## Fe3Zn in #225
r2SCAN results
bulk modulus B0: 162 GPa

## Ca3Mn4Bi4Te in #166
r2SCAN+rVV10 results
magnetization M: 0.0 μ_B/atom

## CoNi7 in P-6m2
r2SCAN results
magnetization M: 0.9 μ_B/atom

## KIrSi in #129
r2SCAN+rVV10 results
calculated density: 6.23 g/cm^3
ΔE vs. competing phases: 4 meV atom⁻¹
cohesive energy of the solid: 4.92 eV per atom
density of states at the Fermi level: 0.13 per eV per atom

## Co7H in #166
PBEsol results
shear modulus of elasticity: 122 GPa
Young modulus: 314 GPa

## TiSbO2 in #164
r2SCAN+U+rVV10 results
magnetization M: 0.0 μ_B/atom

## Ga8As7N (110) in #216
r2SCAN results
surface energy γ: 0.6 J/m²

## Fe4O5 in Cmcm
r2SCAN+U results
volume per atom: 10 Å³ per atom
experiment: volume = 9.94 Å³/atom (diffraction)

## Bi2O3 in P3121
DD-RSH-CAM with spin-orbit coupling results
calculated DD-RSH-CAM minimum direct gap minus fundamental gap: 0.14 eV

## In2MoO3 in P-1
r2SCAN results
remark: the magnetic order is undecided
largest atom-resolved magnetic moment: 0.17 Bohr magnetons
magnetization: 0.00 T
modulus of the electron spin polarization P(EF): 8 %
energy by which FM order is favored over the best competing order: -2 meV per magnetic atom

## PaNiAg4 in Cmcm
r2SCAN results
calculated density: 11.37 g/cm^3
ΔE vs. competing phases: 32 meV atom⁻¹
cohesive energy of the solid: 3.83 eV per atom
density of states at the Fermi level: 0.55 per eV per atom

## ZrSbN3 in #161
r2SCAN results
calculated band-gap energy: 2.6 eV

## B6OS6 in #164
r2SCAN+rVV10 results
volume per atom: 14 Å³ per atom

## MoSi2As4 in P63/mmc
r2SCAN+rVV10 results
volume per atom: 21 Å³ per atom

## ZnOs2O6 in #136
r2SCAN results
volume per atom: 11 Å³ per atom

## Fe4RhPd in #156
r2SCAN results
formation energy: -0.1 eV per atom